## NbMnP [Pnma]
LAK results
N(E) within ~0.4 eV of EF: 0.548 states/eV per atom
near-EF spin polarization: 8.95 %
highest spin moment of any atom: 2.677 μB
observed: ordered moment = 1.2 μB (for Mn)